Calculated properties

compound; space group; theory; remark; result; experiment
scheelite-type zirconium(IV) silicate; -; GGA-PBE; -; volume per atom 10.1 A^3/atom; volume 9.81 Å³/atom (diffraction)
ordered Al0.75Ga0.25N; #215; rSCAN; doubtful: it includes the strain energy of another functional's geometry; mixing energy relative to GaN and AlN in the F-43m structure 0.181 meV per atom; -